Simulation summary

Task: estimate the r2SCAN result for Au7Pd3 in Cm.
Answer: volume 16.7 Å³ per atom

Q: What does SCAN give for AgSbO3 in C2/m?
A: The volume is 14.2 Å³ per atom.
Experiment gives AgSbO3 (Fd-3m) a volume of 13.44 Å³/atom (298 K, diffraction).

Q: What does HSE06 give for Cu16Y7LiO32 in P1?
A: The volume is 10.8 Å³ per atom.

Q: What does r2SCAN give for BePd2Li2 in R-3m?
A: The volume is 12.3 Å³ per atom.